Q: What does r²SCAN shifted to the HSE06 gap give for Ra2CuAmO6 (space group I4/mmm)?
A: The refractive index at long wavelengths is 2.61, the electronic permittivity is 6.80, the refractive index at 589 nm is 3.07, the birefringence at long wavelengths is 0.602, the birefringence at 589 nm is 1.355 and the onset of direct absorption at 1 per μm is 1.80 eV.

Task: estimate the r²SCAN+rVV10 shifted to the HSE06 gap result for Ag2InAlTe4 (space group I-4).
Answer: refractive index at long wavelengths 2.85, electronic permittivity 8.15, refractive index at 589 nm 3.37, birefringence at long wavelengths 0.013, birefringence at 589 nm 0.011 and onset of direct absorption at 1 per μm 1.63 eV

Task: estimate the r²SCAN+rVV10 shifted to the HSE06 gap result for Tl₄HoEr₃S₈ (space group R3̄m).
Answer: refractive index at long wavelengths 2.59, electronic permittivity 6.69, refractive index at 589 nm 2.76, birefringence at long wavelengths 0.090, birefringence at 589 nm 0.111 and onset of direct absorption at 1 per μm 3.33 eV

Q: What does r²SCAN+rVV10 shifted to the HSE06 gap give for C₁₈H₄₈GeSi₄ (space group R3)?
A: The refractive index at long wavelengths is 1.67, the electronic permittivity is 2.80, the refractive index at 589 nm is 1.70, the birefringence at long wavelengths is 0.001, the birefringence at 589 nm is 0.001 and the Abbe number is 38.

Experimentally, SiO2 (P41212) has a refractive index of 1.487 (low-cristobalite, at 589 nm, 298 K, synthetic, mean index, white light, immersion), an electronic permittivity of 2.211 (in the basal plane) and a size of the birefringence of 0.003 (α-cristobalite, at 589 nm, approximate value).
Q: What does r²SCAN shifted to the HSE06 gap give for α-cristobalite SiO2 (space group P41212)?
A: The refractive index at long wavelengths is 1.47, the electronic permittivity is 2.16, the refractive index at 589 nm is 1.48, the birefringence at long wavelengths is 0.006, the birefringence at 589 nm is 0.006 and the Abbe number is 91.

Q: What does r²SCAN shifted to the HSE06 gap give for Cd2PaNpO8 (space group Cmmm)?
A: The refractive index at long wavelengths is 2.16, the electronic permittivity is 4.67, the refractive index at 589 nm is 2.25, the birefringence at long wavelengths is 0.247, the birefringence at 589 nm is 0.284 and the onset of direct absorption at 1 per μm is 3.25 eV.

Task: estimate the r²SCAN shifted to the HSE06 gap result for Mg3CrTa3N8 (space group R-3m).
Answer: refractive index at long wavelengths 2.97, electronic permittivity 8.82, refractive index at 589 nm 3.27, birefringence at long wavelengths 0.589, birefringence at 589 nm 0.743 and onset of direct absorption at 1 per μm 1.51 eV

Task: estimate the r²SCAN+rVV10 shifted to the HSE06 gap result for C7H6N4NiS2 (space group P21/c).
Answer: refractive index at long wavelengths 1.82, electronic permittivity 3.33, refractive index at 589 nm 1.88, birefringence at long wavelengths 0.225, birefringence at 589 nm 0.263 and Abbe number 18